{"compound": "ZrTiSb2O", "space_group": "C2/m", "method": "SevenNet-0 (machine-learned potential)", "remark": "doubtful: it relaxed to a cell whose proportions differ from the given one's by over 8%", "volume [Å³/atom]": 20.5}
{"compound": "antiperovskite Ca3SnO", "space_group": "Pm-3m", "system": "+1.5% biaxial strain in the (111) plane", "experimental value": "unstrained Ca3SnO (Pm-3m): volume 22.59 Å³/atom (diffraction)", "method": "r²SCAN", "volume [Å³/atom]": 22.9}
{"compound": "Cu2CdSnSe3Te", "space_group": "Cm", "system": "-1.5% biaxial strain in the (010) plane", "method": "HSE06", "volume [Å³/atom]": 25.7}
{"compound": "monoclinic MoSn3S6Se2", "space_group": "C2/m", "method": "GGA-PBEsol", "volume [Å³/atom]": 23.4}
{"compound": "rhombohedral YAuTe2", "space_group": "R-3m", "method": "GGA-PBEsol", "volume [Å³/atom]": 36.0}
{"compound": "tetragonal BaLa2Hg3", "space_group": "P4/mmm", "method": "r2SCAN+D3(BJ)", "volume [Å³/atom]": 31.0}
{"compound": "orthorhombic Pb2Sn2Se3Te", "space_group": "Pmmm", "method": "HSE06", "volume [Å³/atom]": 29.6}
{"compound": "tetragonal AgGa4AlSe8", "space_group": "P-42m", "method": "HSE06", "volume [Å³/atom]": 25.3}
{"compound": "thortveitite (Sc2Si2O7)", "space_group": "C2/m", "system": "-3% biaxial strain in the (100) plane", "experimental value": "unstrained Sc2Si2O7 (C2/m): volume 11.47 Å³/atom (diffraction)", "method": "PET-OMat-S (machine-learned potential)", "volume [Å³/atom]": 11.4}
{"compound": "tetragonal Cu4Sn", "space_group": "I4/m", "system": "(001) biaxial strain, ε = +1.6%", "method": "r²SCAN", "volume [Å³/atom]": 13.6}
{"compound": "cubic HfAu2Al", "space_group": "Fm-3m", "method": "SCAN", "volume [Å³/atom]": 17.2}
{"compound": "trigonal Na2ThP2", "space_group": "P-3m1", "system": "ε_[0001] = +1.5%, uniaxial", "method": "PET-OMat-S+D3(BJ) (machine-learned potential)", "volume [Å³/atom]": 23.9}